First-principles data

At the HSE level, rhombohedral Ir1 O12 W3 Y1 (R-3) shows a theoretical least direct gap of 3.77 eV and a theoretical band gap with spin-orbit coupling of 3.39 eV.
At the r2SCAN+U level, monoclinic Cu2 F6 Fe1 (P2<sub>1</sub>/c) shows a theoretical least direct gap of 0.41 eV.
According to HSE, orthorhombic NH<sub>4</sub>CuF<sub>3</sub> (ammonium trifluorocuprate(II)) (Pna2<sub>1</sub>) has a theoretical least direct gap of 4.55 eV.
At the HSE level, Ca3SbP (R3c) shows a theoretical least direct gap of 2.00 eV.
At the r2SCAN0 level, cubic Be1 Cl4 Li2 (Fd-3m) shows a theoretical least direct gap of 8.31 eV, a density of 2.24 g/cm³ and an energy above competing phases of 45 meV/atom.
According to HSE06+D3, tetragonal Rh1 S4 V1 (P4<sub>1</sub>) has a theoretical least direct gap of 1.55 eV and a density of 4.73 g/cm³.
At the HSE level, trigonal Bi1 O9 Ru3 (P3c1) shows a theoretical least direct gap of 1.40 eV.
At the HSE level, Ba2TeF2 (I4/mmm) shows a theoretical least direct gap of 3.22 eV and a theoretical band gap with spin-orbit coupling of 2.93 eV.
At the r2SCAN+rVV10 level, monoclinic Au1 Ge2 Rh1 S6 (C2/c) shows a theoretical least direct gap of 0.95 eV.
According to r²SCAN, triclinic Be1 Cd4 O5 (P1) has a theoretical least direct gap of 1.22 eV.
According to r2SCAN+U, orthorhombic Ba1 Co2 O3 (Cmc2<sub>1</sub>) has a theoretical least direct gap of 2.19 eV.
According to HSE, Mg5Cd2Fe2S10 (P-3m1) has a theoretical least direct gap of 1.33 eV.
At the r2SCAN+U+rVV10 level, triclinic Cr1 F8 V1 (P-1) shows a theoretical least direct gap of 1.35 eV.
At the HSE level, orthorhombic B1 Ca2 F1 O3 (Pnma) shows a theoretical least direct gap of 6.09 eV.
According to r²SCAN, monoclinic Ba2 Te5 Ti2 (P2<sub>1</sub>/m) has a theoretical least direct gap of 0.16 eV.
At the r²SCAN level, monoclinic Mo1 O5 Zn2 (C2/m) shows a theoretical least direct gap of 3.13 eV.
According to HSE, monoclinic dilithium carbonate has a theoretical least direct gap of 7.43 eV, a density of 2.09 g/cm³ and an energy above competing phases of -235 meV/atom. Experiment gives it an optical gap of 7.5 eV (roughly, between 7.1 and 7.6 eV by the onset's assumed shape, at 295 K, by reflection electron energy loss spectroscopy) and a density of 2.11 g/cm³ (monoclinic).
According to r2SCAN+U, monoclinic Bi1 Cu3 F11 Fr2 (Cm) has a theoretical least direct gap of 2.66 eV.
At the r2SCAN+U level, V3(PO4)2 (C2/m) shows a theoretical least direct gap of 3.09 eV.
At the HSE level, monoclinic Cu2 Mg4 O11 V2 (C2/m) shows a theoretical least direct gap of 1.81 eV, a density of 3.68 g/cm³ and an energy above competing phases of 161 meV/atom.
At the HSE level, monoclinic B24 C3 O2 (Cm) shows a theoretical least direct gap of 3.72 eV.
According to HSE06+D3, monoclinic In1 Te3 V1 (P2<sub>1</sub>/m) has a theoretical least direct gap of 0.96 eV and a density of 6.55 g/cm³.
At the HSE level, Zn7Be5Si6O24 (P1) shows a theoretical least direct gap of 5.80 eV, a density of 3.87 g/cm³ and an energy above competing phases of 17 meV/atom.
At the r2SCAN+U level, monoclinic Eu1 O4 Pr1 Ti1 (Cc) (remark: 4f levels left out) shows a theoretical least direct gap of 0.28 eV.
According to HSE, rhombohedral F3 Ga1 Mn1 (R3m) has a theoretical least direct gap of 4.51 eV, a density of 3.95 g/cm³ and an energy above competing phases of 155 meV/atom.
At the r2SCANh level, rhombohedral Al1 Cu2 Fe1 O4 (R-3m) shows a theoretical least direct gap of 1.36 eV, a density of 5.40 g/cm³ and an energy above competing phases of 28 meV/atom.
According to HSE, rhombohedral Mg1 Mo1 N2 (R3m) has a theoretical least direct gap of 2.51 eV.
At the HSE level, monoclinic ordered Zr<sub>0.5</sub>Ti<sub>0.5</sub>O<sub>2</sub> (C2/m) shows a theoretical least direct gap of 5.02 eV. Experiment gives Zr0.5Ti0.5O2 (alloy, Pbcn) a band gap of 3.65 eV (diffuse reflectance at room temperature).
According to HSE, orthorhombic F1 Mo1 O4 Sc1 (Pnma) has a theoretical least direct gap of 5.31 eV, a density of 2.87 g/cm³ and an energy above competing phases of -4 meV/atom.
According to r2SCAN+U, orthorhombic F7 Ni2 Y1 (P2<sub>1</sub>2<sub>1</sub>2<sub>1</sub>) has a theoretical least direct gap of 5.10 eV.
At the r²SCAN level, monoclinic Ba2 S5 Y2 (P2<sub>1</sub>/m) shows a theoretical least direct gap of 1.88 eV.
At the HSE level, monoclinic In4 Mg3 Te9 (C2) shows a theoretical least direct gap of 1.82 eV.